Simulation summary

When orthorhombic Cd3Zn3C2Te2 in #35 is calculated with PBE, the volume is 20.8 A^3/atom.
We ran SevenNet-l3i5 (machine-learned potential) on orthorhombic CsGe3P3 in #26 (remark: doubtful: it relaxed to a cell whose proportions differ from the given one's by over 8%) and found that its volume is 26.8 A^3/atom.
When monoclinic MoP2 in #12 is calculated with PBEsol, the volume is 14.3 A^3/atom.
We ran PBE+D3(BJ) on rhombohedral Rb2Cs2PCl in #166 and found that its volume is 45.4 A^3/atom.
When trigonal InGa2Sb3 in #156 is calculated with PBE, the volume is 32.2 A^3/atom.
When orthorhombic GaAlAsBi in #25 is calculated with rSCAN, the volume is 27.3 A^3/atom.
We ran PBEsol on rhombohedral La2TiBiO6 in #146 (at 2 GPa) and found that its volume is 15.0 A^3/atom.
When orthorhombic GeHfO4 in #65 is calculated with MACE-MPA-0+D3(BJ) (machine-learned potential), the volume is 11.0 A^3/atom. Experiment gives GeHfO4 (I41/a) a volume of 10.34 Å³/atom (diffraction).
We ran PBE on anatase TiO2 in #141 (-2% biaxial strain in the (001) plane) and found that its volume is 11.6 A^3/atom. Experiment gives unstrained TiO2 (I41/amd) a volume of 11.37 Å³/atom (298 K, diffraction).
When CuAu-ordered Ga2PAs in P-4m2 is calculated with GFN1-xTB (tight binding), the volume is 23.2 A^3/atom.
We ran PET-OMat-S (machine-learned potential) on CoW in Pmma and found that its volume is 13.2 A^3/atom.
When cubic Cs2TlBiF6 in #225 is calculated with LDA, the volume is 21.6 A^3/atom. In experiments on it, the volume is 23.01 Å³/atom (diffraction).
When cubic CuSn in #221 is calculated with PBE, the volume is 19.1 A^3/atom. When CuSn (P63/mmc) is measured, the volume is 19.33 Å³/atom (diffraction).
We ran rigid-ion Morse (force field) on BaSrTi2O6 in Fm-3m (-3% biaxial strain in the (001) plane) and found that its volume is 12.1 A^3/atom.
When monoclinic TiMo3C4 in #12 (+1% biaxial strain in the (001) plane) is calculated with PBEsol, the volume is 10.2 A^3/atom.
When WC-type NbN in #187 (at 3 GPa) is calculated with r2SCAN, the volume is 10.8 A^3/atom. When NbN (P-6m2) at ambient pressure is measured, the volume is 10.44 Å³/atom (diffraction).
When Sn4As3 in R-3m (+3.6% uniaxial strain along [1-100]) is calculated with optB88-vdW, the volume is 28.1 A^3/atom. Experimentally, unstrained Sn4As3 (R-3m) has a volume of 24.76 Å³/atom (diffraction).
When monoclinic Ti8CN3 in #10 (at 12 GPa) is calculated with GFN1-xTB (tight binding) (remark: doubtful: it relaxed to a cell whose proportions differ from the given one's by over 8%), the volume is 11.7 A^3/atom.
We ran PBE on PdCo in P-3m1 (remark: not the ground state) and found that its volume is 13.4 A^3/atom.
When rhombohedral TiBiAl2O6 in #146 is calculated with SevenNet-0 (machine-learned potential), the volume is 10.7 A^3/atom.
We ran PBEsol on orthorhombic TiWAl in #42 (-1.6% uniaxial strain along [010]) and found that its volume is 15.5 A^3/atom.
When osbornite (TiN) is calculated with r2SCAN, the volume is 9.5 A^3/atom. As measured, TiN (Fm-3m) has a volume of 9.49 Å³/atom (diffraction).
We ran TPSS on tetragonal InGaN2 in #115 and found that its volume is 13.7 A^3/atom.
When trigonal GaAlPSb in #156 is calculated with PBE, the volume is 25.2 A^3/atom.